At the DFT (PBE) level, the (100) face of In$_5$P$_4$As (space group Imm2, no. 44) (6.4 Å thick film) shows an ionization energy of 5.15 eV.
According to PBE+D3(BJ), the (11-20) surface of BAlN2 (space group P3m1) (5.7 Å film) has an ionization energy of 5.06 eV.
According to DFT (PBEsol), the (110) face of InSb (indium antimonide) (9.2 Å thick film) has an ionization energy of 4.58 eV. Experiment gives it an ionisation energy of 4.77 eV (single crystal, (110) face, photoelectric threshold).
At the DFT (PBEsol) level, the (010) face of Ge$_2$N$_2$O (space group Cc, no. 9) (5.4 Å thick film) shows an ionization energy of 6.79 eV.
At the r2SCAN meta-GGA level, the (001) face of TiGe$_2$O$_6$ (space group C2, no. 5) (5.8 Å thick film) shows an ionization energy of 7.60 eV.
According to DFT-LDA, a nanosheet of HfSSe (space group P3m1, no. 156) (1 monolayer) (remark: doubtful) has an ionization energy of 6.05 eV.
At the r2SCAN+D3(BJ)-ATM level, a nanosheet of ZnSn$_3$O$_4$ (space group I4mm, no. 107) (3L) (remark: doubtful) shows an ionization energy of 5.39 eV.
At the HSE06@PBE level, the (100) face of monoclinic aluminum niobate (17.4 Å thick film) shows an ionization energy of 8.93 eV.
According to DFT (PBE), the (100) face of Ga$_2$AlAs$_3$ (space group Imm2, no. 44) (6.1 Å thick film) has an ionization energy of 5.14 eV.
According to DFT-LDA, the (010) face of SnGe$_2$SeTe$_2$ (space group Cm, no. 8) (8.3 Å thick film) has an ionization energy of 4.81 eV.
According to DFT (PBEsol), the (110) face of zinc-blende gallium bismuthide (9.0 Å thick film) has an ionization energy of 4.05 eV.
According to HSE06@PBE, a nanosheet of 3R-tungsten disulfide (2L) (remark: doubtful) has an ionization energy of 5.41 eV. When WS2 (R3m) is measured, the ionisation energy is 5.74 eV (film, 1 layer).
According to DFT-LDA, a sheet of PbO (space group P4/nmm) (4 layers) has an ionization energy of 4.51 eV.
According to DFT (PBEsol), the (0001) face of phenacite-type germanium nitride (4.6 Å thick film) has an ionization energy of 6.14 eV.
At the DFT (PBE) level, the (110) face of CuBS$_2$ (space group I$\bar{4}$2d, no. 122) (7.0 Å thick film) shows an ionization energy of 5.34 eV.
According to SCAN, the (11-20) facet of Sn2KAsBr2 (space group No. 187) (6.3 Å film) has an ionization energy of 4.53 eV.
According to DFT (PBE), a sheet of TlGaSSe (remark: doubtful) has an ionization energy of 5.34 eV.
According to HSE06 hybrid DFT, a sheet of GeSSe (space group P3m1) (2 layers) (remark: doubtful) has an ionization energy of 6.33 eV.
According to r2SCAN+D4, a nanosheet of Al$_3$BN$_4$ has an ionization energy of 5.57 eV.
At the PBE+D3(BJ) level, a nanosheet of In$_3$Se$_2$S (space group Cm, no. 8) (2L) shows an ionization energy of 5.77 eV.
At the DFT-LDA level, a sheet of BiInSb2Te6 (space group Cm) (2 layers) (remark: doubtful) shows an ionization energy of 4.84 eV.
According to HSE06@PBE, the (0001) face of α-quartz silica (5.5 Å thick film) has an ionization energy of 9.61 eV. When SiO2 (amorphous) is measured, the ionisation energy is 9.4 eV.
According to optB86b-vdW, a nanosheet of Hf$_2$PS$_2$Cl (space group Pm, no. 6) (2L) (remark: doubtful) has an ionization energy of 5.51 eV.
According to r2SCAN meta-GGA, the (110) face of InGa$_2$P$_3$ (space group Cmc2$_1$, no. 36) (7.7 Å thick film) has an ionization energy of 5.75 eV.
At the DFT (PBE) level, the (001) face of GeSiO$_4$ (space group C2, no. 5) (19.0 Å thick film) shows an ionization energy of 8.05 eV.
According to HSE06@PBE, a sheet of MoSeTe (space group P-3m1) (1 layer) (remark: doubtful) has an ionization energy of 5.60 eV.
According to HSE06 hybrid DFT, Ti$_{\mathrm{Sb}}$ (site 2 of 3) in a sheet of ScSb$_3$Se$_2$Te$_4$ (1 in every 6 substituted) (remark: doubtful) has an ionization energy of 5.22 eV.
According to RPBE, V$_{\mathrm{O}}^{0}$ in a sheet of H$_2$MnO$_2$ (supercell of 35 atoms) (remark: not the ground state; doubtful) has an ionization energy of 2.44 eV.
At the DFT (PBE) level, a nanosheet of HfSeTe (biaxially strained in-plane by +4.8%) (remark: doubtful) shows an ionization energy of 5.09 eV.
At the HSEsol level, the (010) face of Sn$_2$Sb$_2$Te$_5$ (space group Cm, no. 8) (12.4 Å thick film) shows an ionization energy of 4.87 eV.
According to HSE06@PBE, a nanosheet of HfZrSe$_4$ (space group C2/m, no. 12) (2L) has an ionization energy of 5.88 eV.
At the PW91 level, the (0001) surface of Sc2O3 (space group P-3m1) (5.5 Å film) shows an ionization energy of 7.12 eV.